PBEsol gives NbV2In3 in C2/m a cell volume per atom of 17.5 Å³/atom. r2SCAN predicts that NbMo3C2N2 in P-3m1 has a density of states N(E) averaged over approximately E_F ± 0.2 eV of 0.267 states/eV per atom. r2SCAN+D4 predicts that RbNa2H3 in Immm has a formation energy of -0.29 eV per atom. PBEsol gives Ti3PbB in Pm-3m a formation energy of -0.39 eV per atom. PBEsol gives MoPtAl2 in P4/mmm a formation energy of -0.57 eV per atom. PET-OMAD-S (machine-learned potential) predicts that B7N4P3 in I-4m2 (1.5 GPa) has an average κ_L at 300 K of 123.2 W m-1 K-1, a lattice thermal conductivity perpendicular to the c axis at 300 K of 149.3 W m-1 K-1 and a κ_l,avg (300 K, no isotope scattering) of 134.7 W m-1 K-1. r2SCAN gives La3YSc4S12 in Pm a computed smallest valence-to-conduction band gap at the same k-point of 2.093 eV. HSE06 gives Ba2LaRuO6 in P-1 (8 GPa) (remark: not the ground state) a computed VBM–CBM gap of 2.15 eV. PBEsol predicts that MgSrPdAg in R3m has a density of states N(E) averaged over approximately E_F ± 0.2 eV of 0.371 states/eV per atom, a ⟨v_F⟩ of 7.632 10⁵ m/s, a Hill-averaged shear modulus G_H of 23.29 GPa, a Young's modulus (Voigt–Reuss–Hill average) of 59.34 GPa, an elastic stiffness coefficient c11 of 93.19 GPa and an elastic stiffness coefficient c12 of 37.55 GPa. r2SCAN gives Hf2Pd3PtAu2 in C222 a formation energy of -0.82 eV per atom. r2SCAN predicts that Ti4C3N in P4/mmm has a resistivity ρ at 300 K of 15.7 micro-ohm cm. r2SCAN gives In7N2P4As in R3m (uniaxial strain ε = -2.25% along [11-20]) (remark: without LO-TO splitting) a highest phonon wavenumber at q = 0 (without LO–TO splitting) of 517 cm^-1. HSE06 predicts that B2Al4Sb5As in P3m1 has a computed smallest valence-to-conduction band gap at the same k-point of 0.408 eV, a direction-averaged hole mass m_h (harmonic mean) of 0.196 m_e, a Hill-averaged shear modulus G_H of 42.43 GPa, a Young's modulus (Voigt–Reuss–Hill average) of 105.3 GPa, an elastic stiffness coefficient c11 of 123.5 GPa and an elastic stiffness coefficient c12 of 34.02 GPa. As measured, unstrained Bi2O3 (P21/c) has a refractive index of 2.45 (at 589 nm). PBEsol predicts that HP-Bi2O3 ((0001) plane strained biaxially by +1.6%, remaining dimensions unchanged) has a lowest zone-center optical phonon frequency (negative if imaginary) of 37.01 cm^-1, an average ε_∞ of 7.426, a polarization-averaged long-wavelength refractive index of 2.725 and an optical anisotropy Δn (n_e − n_o) of 0.035. PBEsol predicts that Ge6SSe3Te2 in Pmm2 has a lowest zone-center optical phonon frequency (negative if imaginary) of -101.8 cm^-1. r2SCAN predicts that BaMgAu in P4/nmm has a lowest zone-center optical phonon frequency (negative if imaginary) of 46.75 cm^-1. HSEsol gives Zn3InAl in P63mc (remark: doubtful: the k-mesh, or the interpolation on it, may be too coarse) a density of states N(E) averaged over approximately E_F ± 0.2 eV of 0.279 states/eV per atom. HSE06 gives Sc2PdAu in P4/mmm a lowest zone-center optical phonon frequency (negative if imaginary) of 73.52 cm^-1. PBEsol gives LaRhSi2 in R-3m an elastic stiffness coefficient c13 of 72.08 GPa, an elastic stiffness coefficient c33 of 165.4 GPa, an elastic stiffness coefficient c44 of 70.75 GPa, an unscreened plasma energy averaged over polarisation directions of 3.615 eV, an in-plane Drude plasma frequency of 3.975 eV and a bare c-axis plasma frequency ω_p,c of 2.757 eV. PBEsol gives BeZnTe2 in P3m1 a bulk modulus B of 54 GPa. PET-MAD-S 1.6+D3(BJ) (machine-learned potential) predicts that In3GaSb4 in Amm2 has a lowest zone-center optical phonon frequency (negative if imaginary) of 34.28 cm^-1, an average κ_L at 300 K of 11.08 W m-1 K-1 and a κ_l,avg (300 K, no isotope scattering) of 11.14 W m-1 K-1. PET-OMAD-S (machine-learned potential) predicts that ordered PbS0.4Se0.6 in I4/mmm has a cell volume per atom of 27.4 Å³/atom. PET-OMAD-S (machine-learned potential) gives Be3ZnSe4 in P-43m (at 4 GPa) a cell volume per atom of 17.3 Å³/atom. SOGGA gives Ca2IrZn6 in P-3m1 a cell volume per atom of 17.3 Å³/atom. r2SCAN predicts that Fe5Ga in C2/m (+1.6% uniaxial strain along [010]) has a density of states N(E) averaged over approximately E_F ± 0.2 eV of 0.493 states/eV per atom, a spin polarisation of the electronic states near the Fermi level of -23.57 %, a largest atomic spin magnetic moment of 2.739 μB, an E_strain of 2.353 meV per atom and a stress along the uniaxial loading direction (positive for tension) of 3.820 GPa. WC predicts that ordered Sr0.8Ba0.2O in I4/mmm (remark: doubtful: it includes the strain energy of another functional's geometry) has a formation energy of -2.75 eV per atom. HSE06 gives MnRh2Ti in Fm-3m a lowest zone-center optical phonon frequency (negative if imaginary) of 197.2 cm^-1. When unstrained ZrS3 (ZrSe3 type, P21/m) is measured, the optical gap is 2.2 eV (optical absorption). rev-vdW-DF2 gives ZrS3 in P21/m (biaxially strained by -2.4% in the (001) plane) a computed VBM–CBM gap of 0.69 eV. PBEsol gives ordered Ba0.5Ca0.5Eu2 in P4/mmm a lattice parameter along the a axis of 3.884 Å, a c lattice constant of 16.44 Å, a D_calc of 5.258 g cm⁻³ and an avg. NN distance r_NN of 3.764 Å. BEEF-vdW gives TaCu in Cmcm a cell volume per atom of 15.3 Å³/atom. PBEsol predicts that SrCd2Ag3 in P6/mmm (remark: without LO-TO splitting) has a highest phonon wavenumber at q = 0 (without LO–TO splitting) of 176 cm^-1. When unstrained TiSe (P63/mmc) is measured, the volume is 17.06 Å³/atom (diffraction). PBEsol predicts that TiSe in P63/mmc (uniaxial strain ε = -1% along [0001]) has a cell volume per atom of 16.5 Å³/atom.